Simulation summary

We ran HSE06 on N-Nb2O5 (space group C2/m) (+1.5% biaxial strain in the (100) plane) (remark: doubtful: the result may have an error that comes from the set-up or the analysis) and found that its d_max from Nb to its first coordination shell is 2.298 Å. We ran r2SCAN on Pb₅HgSe₆ (lead mercury selenide) (space group C2/m) (under biaxial strain of +0.75% in the (001) plane) and found that its average volume per atom is 28.8 A^3/atom. Experimentally, unstrained Ca3SiO (Imma) has a band gap of 0.87 eV (powder, diffuse reflectance). When Ca₃SiO (space group Imma) (under biaxial strain of -3% in the (010) plane) is calculated with HSE03, the theoretical lowest direct band-gap energy E_dir is 0.155 eV. We ran PBEsol on ordered CdS₀.₈Se₀.₂ (space group I4/m) ([001] axis strained uniaxially by -2%) and found that its energy relative to the unstrained structure is 3.246 meV/atom and its applied uniaxial stress (σ > 0 for tension) is -2.553 GPa. Measurements on BiFeO3 (R3c) find an ordered moment of 3.7 μB (perovskite, for Fe, neutron diffraction). When bismuth iron oxide (space group R3c) is calculated with r2SCAN (remark: not the ground state), the average DOS within approximately ±0.2 eV of the Fermi level is 0.286 states/eV per atom, the spin polarization P close to the Fermi level is -29.05 % and the maximum site-projected spin moment is 3.994 μB. When Be₂Ge₂PSbAs₂ (space group Pm) (50% unlike-species pairs, P1 ordering) is calculated with MACE-MPA-0 (machine-learned potential), the K0 is 72 GPa. When Ni₂BC (space group P1̄) is calculated with r2SCAN (remark: doubtful), the relative energy vs. Amm2 ordering is -4.779 meV/atom. We ran SCAN+rVV10 on YMn₃Al₃GaO₁₂ (space group R3̄) (moments aligned in the same direction) and found that its net spin moment is 0.60 μ_B/atom.